Calculated properties

W3Pt [Pm-3n, #223] / DFT-HSE06 / calculated band gap 0.00 eV
ThCr2Si2-type BaRu2As2 / DFT-r2SCAN / density of states N(E) averaged over approximately E_F ± 0.4 eV 0.373 states/eV per atom
Au2Ga2Sb [P6_3/mmc, #194], neutral V_Sb defect, 30 atoms per supercell / DFT-HSE06 / density of states N(E) averaged over approximately E_F ± 0.4 eV 0.309 states/eV per atom
InGaAl2N4 [Amm2, #38], neutral V_In defect, relative to the pure elements, supercell of 32 atoms / rSCAN (remark: doubtful: it includes the strain energy of another functional's geometry) / E_form 5.65 eV
TiCuB [Cmcm, #63], (001) slab, 6.0 Å slab / DFT-HSE06 / density of states N(E) averaged over approximately E_F ± 0.2 eV 0.434 states/eV per atom
Ca4Au6In2Al7Ga [I-42m, #121] / PET-OMat-S (machine-learned potential) / E_f -0.54 eV per atom
Cs4RuO4 [I4/m, #87], (100) slab, 12.8 Å slab / DFT-r2SCAN (remark: not the ground state) / electron affinity (EA) 0.87 eV
Mg3Ir2Cu [C2/m, #12], Ag_Ir defect, 1 in every 8 substituted / DFT-r2SCAN / unit-cell edge length a 4.347 Å / length of lattice vector b 13.08 Å / c-axis lattice parameter 3.167 Å / average distance from the impurity site to the 14 nearest atoms 2.904 Å / relative variation of the volume per atom 1.711 %
Cr3Si-type Ti3Pt, As_Ti defect, 1 in every 24 substituted / DFT-HSE06 / substitution energy E_sub -0.49 eV
Cd2Sn2AsP3 [Fmm2, #42] / DFT-PBEsol / average volume per atom 25.6 Å³/atom
YCu3O4 [Pm-3n, #223], F_O defect, 1 in every 16 substituted / WC (remark: doubtful: it includes the strain energy of another functional's geometry) / substitution energy E_sub -0.40 eV
SiS [Cmc21], sheet, 4 layers / HSE06+D3 / calculated E_g^dir 0.897 eV
layered hexagonal MgMoN2, W_Mo defect, 1 in every 8 substituted / DFT-PBEsol / substitution energy E_sub -0.09 eV
HfVSe3Te [Cm, #8] / rVV10 / E_f -0.79 eV per atom
Ru2RhAl3 [P-3m1], (10-10) surface, 14.6 Å film / HSE12s / calculated band gap 0.00 eV
Mg2Zn8Se2TeS7 [Pm, #6] / DFT-PBEsol / mean separation ⟨d⟩ between tellurium and its 4 closest neighbors 2.551 Å / mean separation ⟨d⟩ between sulfur and its 4 closest neighbors 2.374 Å
Ta5GaB2 [Fmmm], C substituting for B, 1 in 8 / DFT-HSE06 (remark: doubtful: it includes the strain energy of another functional's geometry) / substitution energy E_sub 0.89 eV
ZrVI6 [P-31m, #162], Te_I defect, 1 in every 18 substituted / r2SCAN+D3(BJ) (remark: not the ground state) / substitution energy E_sub 1.55 eV
Y2Ge2Bi [P4/mbm, #127] / r2SCAN+SOC / density of states N(E) averaged over approximately E_F ± 0.4 eV 0.515 states/eV per atom
CaTl2Br4 [C2/m, #12], (100) slab, 12.2 Å slab / GAM / calculated E_g^dir 3.482 eV
HZn2BO4 [P2_1, #4] / DFT-r2SCAN / E_f -1.84 eV per atom; vs measured: formation enthalpy = -3030 kJ/mol for Zn4B2H2O8 (powder, solution calorimetry in hydrochloric acid)
CaPb4S5 [Immm, #71], neutral V_Pb defect (site 1 of 2), relative to the pure elements, supercell of 30 atoms / WC (remark: doubtful: it includes the strain energy of another functional's geometry) / E_form 2.76 eV
CdZnSe2 [I-42d], Sb substituting for Se, 1 in 16 / DFT-HSE06 (remark: doubtful) / calculated largest energy gap near the Fermi level 0.801 eV / total spin magnetic moment of the cell 1 μ_B; vs measured: undoped CdZnSe2 (alloy, F-43m): band gap = 2.1 eV (experimental value quoted from Adachi's 2009 compilation)
Lu2O2Se [P6_3/mmc, #194] / r2SCAN+D3(BJ) / conduction-band effective mass 0.43 m₀